Computed values

DFT-PBEsol run on AlTi2N (Cmcm, orthorhombic), neutral N-site vacancy, under -0.5% of biaxial strain in the (10-10) plane (on the ordered crystal's own axes), 32-atom cell finished: density of states within about 0.4 eV of the Fermi level = 0.541 states/eV per atom
DFT (LDA) run on Sn4As3 (R-3m), neutral Sn vacancy (6-fold site), 28-atom cell finished: density of states within about 0.4 eV of the Fermi level = 0.355 states/eV per atom
PBE+D3(BJ) run on CuAl (P63/mmc, hexagonal) finished: density of states within about 0.4 eV of the Fermi level = 0.237 states/eV per atom
DFT (LDA) run on delta-TiH2 (Fm-3m), Sn substituting for Ti, 1 in 16 finished: density of states within about 0.4 eV of the Fermi level = 0.481 states/eV per atom
DFT-PBEsol run on CoFe7 (Im-3m, cubic) finished: density of states within about 0.4 eV of the Fermi level = 0.805 states/eV per atom, spin polarisation near the Fermi level = 16.30 %, largest spin moment on one atom = 2.457 μB
LAK run on MnFeCo3Ni3 (P4mm), Pd substituting for Ni (next to 4 Co, 4 Fe and 4 Ni), 16.7% Pd finished: density of states within about 0.4 eV of the Fermi level = 0.617 states/eV per atom, spin polarisation near the Fermi level = -60.09 %, net spin moment of the cell = 28.1 μB, largest spin moment on one atom = 3.569 μB
DFT-PBEsol run on TaSi2C3 (P3m1, trigonal), neutral antisite Ta on the Si sublattice (site 4 of 4), 48-atom cell finished: density of states within about 0.4 eV of the Fermi level = 0.193 states/eV per atom
DFT-PBE run on fcc gold finished: density of states within about 0.4 eV of the Fermi level = 0.316 states/eV per atom
DFT-PBEsol run on CdPbTe2 (R-3m, rhombohedral) (remark: doubtful) finished: density of states within about 0.4 eV of the Fermi level = 0.164 states/eV per atom
DFT-PBEsol run on VNb2Ta3N6 (P3, trigonal), neutral N-site vacancy (next to 1 Nb, 3 Ta and 1 V), 36-atom cell finished: density of states within about 0.4 eV of the Fermi level = 0.234 states/eV per atom, spin polarisation near the Fermi level = 6.74 %, net spin moment of the cell = 0.879 μB, largest spin moment on one atom = 0.622 μB
DFT (LDA) run on SiSn (P3m1, trigonal), substitutional Bi impurity at the Sn site (site 1 of 3), 1 in 12 (remark: doubtful) finished: density of states within about 0.4 eV of the Fermi level = 0.245 states/eV per atom
PBE+D3(BJ) run on SnPt3S2Se6 (P3m1) (remark: doubtful: it relaxed to a cell whose proportions differ from the given one's by over 8%) finished: density of states within about 0.4 eV of the Fermi level = 0.194 states/eV per atom
DFT-PBEsol run on TiVO4 (Cmmm) finished: density of states within about 0.4 eV of the Fermi level = 0.431 states/eV per atom, spin polarisation near the Fermi level = 86.38 %, largest spin moment on one atom = 0.734 μB
SCAN run on Mn2CsP2 (I4/mmm, tetragonal) finished: density of states within about 0.4 eV of the Fermi level = 0.579 states/eV per atom, spin polarisation near the Fermi level = -22.42 %, largest spin moment on one atom = 2.266 μB [experiment: ordered moment 2.94 μB (for Mn, at 3.5 K, by neutron diffraction, on a powder)]
PW91 run on WHfO5 (Pm, monoclinic) (remark: doubtful: the average over energy may be far from the value at the Fermi level itself, and can even change the other way) finished: density of states within about 0.4 eV of the Fermi level = 0.045 states/eV per atom
DFT (LDA) run on Pt5S5Se3Te2 (Cm, monoclinic), substitutional Bi impurity at the Pt site (next to 1 S, 3 Se and 2 Te), 10% Bi finished: density of states within about 0.4 eV of the Fermi level = 0.281 states/eV per atom